DFT results

| Crystal | Space group | Case | Functional | Calculated band gap [eV] | experiment |
|---|---|---|---|---|---|
| ordered Mg0.25Zn0.75Te | I-42m, No. 121 | +0.8% [110] uniaxial strain | HSE06@PBE | 2.3 | unstrained Mg0.25Zn0.75Te (alloy, F-43m): band gap = 2.4 eV (UV-vis-NIR transmittance) |
| In8Te2Se5S | Pm, No. 6 | - | HSE06 | 1.0 | - |
| Bi6TeSe5 | P3m1, No. 156 | biaxial ε∥ = -1.5%, (0001) plane | PBEsol | 0.0 | - |
| Si2N2O | Cmc21, No. 36 | -2.4% [010] uniaxial strain | PBE | 5.0 | - |
| Sn6S5Se | Amm2, No. 38 | at 2 GPa | PBE | 0.0 | - |
| copper iodide (CuI) | P3m1, No. 156 | - | GLLB-SC | 3.1 | CuI (F-43m): band gap = 2.95 eV (298 K) |
| Al3P2As | P3m1, No. 156 | using the Ga3P2As cell parameters | GW (G0W0 from PBE) | 2.0 | - |
| KNbO3 | Pm-3m | - | WC | 1.4 | - |